compound	symmetry	system	lab value	functional	remark	result
LiTlCl4	I-4	-	-	r²SCAN+rVV10	without LO-TO splitting	highest zone-center phonon 358 cm-1
HoLu<sub>3</sub>	Pm-3m	-	-	r²SCAN	4f moments left out; the magnetic order is undecided	magnetic moment 0.00 μB/atom
SrIrSi	P2<sub>1</sub>3	-	-	PBEsol, harmonic	-	lowest optical phonon at Γ (negative if imaginary) by PBEsol 47 cm⁻¹; highest phonon at Γ without the LO shift by PBEsol 399 cm⁻¹; lowest phonon among the waves that double the cell (negative if imaginary) by PBEsol 27 cm⁻¹; most imaginary phonon (negative, or 0 if there is none) by PBEsol 0 cm⁻¹; top of the phonon spectrum by PBEsol 401 cm⁻¹; mean phonon frequency by PBEsol 165 cm⁻¹
Hg3SnF6	P21/c	gap: G0W0, wavelength: 589, thickness: 500	-	r²SCAN with independent particles and G0W0's gap, at long wavelengths	-	long-wave refractive index by independent particles 1.82; long-wave birefringence by independent particles 0.439
PbTe2	P3m1	-	-	r²SCAN	-	magnetic moment 0.00 μB/atom
TlRaLaBr<sub>6</sub>	P-6	-	-	r²SCAN+rVV10	-	volume 32.0 Å³/atom
MoTcP<sub>2</sub>	P-6m2	-	-	r²SCAN	-	resistivity at 300 K of a square wire 8 nm wide in r2SCAN 26.8 μΩ cm
K<sub>2</sub>Ge<sub>2</sub>O<sub>5</sub> (potassium digermanate)	Cc	-	-	r²SCAN+rVV10	-	formation energy -1.95 eV/atom
stannite Cu<sub>2</sub>ZnSiTe<sub>4</sub>	I-42m	-	-	r²SCAN	-	density-of-states mass of the electrons 0.37 mₑ; electron mass in the lightest direction 0.21 mₑ; electron mass in the heaviest direction 0.29 mₑ; electrons' distance to the next band at their edge 1.19 eV; density-of-states mass of the holes 0.98 mₑ; hole mass in the lightest direction 0.43 mₑ
bulk Janus 2H-molybdenum sulfide selenide	-	-	MoSeS (P3m1): band gap = 1.96 eV (film, 1 layer, 13 K, scanning tunnelling spectroscopy)	HSE06	-	calculated band gap 1.52 eV
rock-salt NaCl	Fm-3m	-	formation enthalpy = -413 kJ/mol, or -2.14 eV/atom (NaCl type, 298 K)	r²SCAN	-	formation energy -2.09 eV/atom
(H<sub>3</sub>O)PbI<sub>3</sub>	R3	-	-	r²SCAN with spin-orbit coupling	-	spin splitting at the valence edge in r2SCAN 7 meV; Rashba coefficient of the valence edge in r2SCAN 0.09 eV Å; share of the valence edge's spins on one axis in r2SCAN 44 %; overall share of the valence edge's spins on one axis in r2SCAN 42 %; spin splitting at the conduction edge in r2SCAN 19 meV
LiVPO<sub>4</sub>	P4<sub>1</sub>22	-	-	r²SCAN+U	-	calculated band gap 3.64 eV
bixbyite In2O3	Ia-3	-	density = 7.18 g/cm³ (bcc), cohesive energy = 4.4626 eV per atom (cubic, 0 K)	r²SCAN	-	density 7.04 g/cm³; cohesive energy 4.51 eV/atom
Ba<sub>5</sub>Hf<sub>3</sub>Sb<sub>2</sub>O<sub>15</sub>	R3m	-	-	r²SCAN	-	density 7.60 g/cm³; cohesive energy 6.15 eV/atom
Hf<sub>2</sub>W<sub>3</sub>NiSi<sub>3</sub>	Amm2	-	-	r²SCAN	-	magnetic moment 0.00 μB/atom
TiP<sub>2</sub>S<sub>6</sub>	Fdd2	-	-	r²SCAN+rVV10	-	formation energy -0.69 eV/atom
defect chalcopyrite zinc aluminum selenide	-	-	density = 4.37 g/cm³ (direct experimental density, not x-ray)	r²SCAN	-	density 4.27 g/cm³; energy above competing phases -30 meV/atom; cohesive energy 3.67 eV/atom
NaIn(OH)<sub>4</sub>	P1	-	-	r²SCAN	-	static dielectric constant 8.0
Ba8Ti3SiS16	Pm	-	-	an independent-particle absorption spectrum (r²SCAN, shifted to HSE06's gap)	-	birefringence at 589 nm 0.013; refractive index at 589 nm 2.33; calculated height of the onset of absorption above the band gap 0.08 eV
Na<sub>5</sub>Ge(PO<sub>4</sub>)<sub>3</sub>	R32	-	-	r²SCAN	-	density 3.20 g/cm³; energy above competing phases 2 meV/atom; cohesive energy 4.88 eV/atom
KAlTiO4	Pc	no spin	-	r²SCAN	-	formation energy -3.04 eV/atom
stannite Ag<sub>2</sub>CdGeSe<sub>4</sub>	-	-	-	r²SCAN+rVV10	-	density 5.72 g/cm³; cohesive energy 3.15 eV/atom
CaMgMo<sub>2</sub>O<sub>8</sub>	P-3m1	-	-	r²SCAN	-	electronic permittivity by r2SCAN 3.07
Ba3(CN2)Cl4	R-3m	-	-	r²SCAN+rVV10	-	density 3.60 g/cm³; energy above competing phases 106 meV/atom; cohesive energy 5.04 eV/atom
Cs<sub>2</sub>Li<sub>2</sub>ZrTe<sub>4</sub>	C2/m	-	-	HSE06	-	calculated least direct gap 1.00 eV
NaSbS2	Pm	-	NaSbS2 (alloy, Fm-3m): smallest direct gap = 2.0 eV (film, optical absorption)	r²SCAN	-	calculated least direct gap 0.38 eV
YBO<sub>3</sub> (yttrium borate)	R-3c	-	-	r²SCAN	-	formation energy -3.35 eV/atom
ZrBeB	I4<sub>1</sub>md	-	-	PBEsol	-	logarithmic mean energy of the phonons that couple 35.2 meV; London penetration depth without defects 51 nm; coherence length without defects 285 nm; spread of the superconducting gap over the Fermi surface 22 %; product of λ and the phonons' mean square energy 992 meV²
CaLaO(BO3)	P-6m2	-	-	r²SCAN	-	volume 14.6 Å³/atom
ordered Ti<sub>2</sub>Ge<sub>0.5</sub>Si<sub>0.5</sub>N	P-6m2	-	-	r²SCAN	-	resistivity at 300 K 17.6 μΩ cm
double perovskite Sr<sub>2</sub>ZnTeO<sub>6</sub>	I4/m	-	-	r²SCAN+rVV10	-	electron effective mass 0.35 m_e